Simulation summary

crystal	symmetry	case	theory	remark	result	observed
WNbS4	Cm	+5.4% shear strain between [001] and [010]	PBE+D3(BJ)	-	density of states within about 0.2 eV of the Fermi level 0.461 states/eV per atom; energy relative to the unstrained cell 13.45 meV/atom; shear stress 4.422 GPa	-
Ni6PtCoSi4	Pm	-	PBE	-	formation energy -0.5 eV/atom	-
Bi2Sb2SeTe5	Pm	-	PBE	-	formation energy -0.2 eV/atom	-
cadmium(II) bromide	-	sheet	LDA	-	formation energy -1.1 eV/atom	-
MoAgCsS4	F-43m	-	r²SCAN	-	volume 44 Å³/atom	-
GaTlSeTe	R3m	-	PET-OMat-S (machine-learned potential)	doubtful: it includes the strain energy of another functional's geometry	formation energy -0.2 eV/atom	-
Ge3Si13	Cm	-1% uniaxial strain along [100]	PBE	-	hole mass (harmonic mean over directions) 0.192 m_e; energy relative to the unstrained cell 1.042 meV/atom; uniaxial stress, positive in tension -1.620 GPa	-
TlCuI3	P63/mmc	-	PBEsol	-	density 6.827 g/cm³; mean distance to the nearest neighbour 2.939 Å; lattice constant a 7.471 Å; lattice constant c 6.528 Å; mean distance from the Tl site to its 12 nearest neighbours 3.812 Å	-
AgC6	P6/mmm	on the lattice of CuC6	r²SCAN	-	density of states within about 0.2 eV of the Fermi level 0.251 states/eV per atom	-
Sb2Te2Se	-	sheet, +4% biaxial strain in its plane	HSE06@PBE	-	computed smallest direct gap 1.165 eV	-
merenskyite (palladium ditelluride)	-	-	HSE06	-	computed band gap 0.0 eV	band gap = 0 eV (a metal, no gap)
InBN2	P3m1	-	SevenNet-l3i5 (machine-learned potential)	without LO-TO splitting	highest zone-center phonon frequency 1098 cm-1	-
Ni2Cs4O5	C2/c	-	PBE+U	-	formation energy -1.3 eV/atom	-
GaSbSTe2	R3m	-	PBE+D3(BJ)	-	density 6.125 g/cm³; mean distance to the nearest neighbour 2.794 Å; lattice constant a 4.002 Å; lattice constant c 28.08 Å; mean distance from the Ga site to its 6 nearest neighbours 2.737 Å	-
ScNbO4	P21	-	MACE-MPA-0 (machine-learned potential)	-	bulk modulus 192 GPa	-
Ti3ZrO8	C222	-	r²SCAN	-	mean electron effective mass 0.71 m_e	-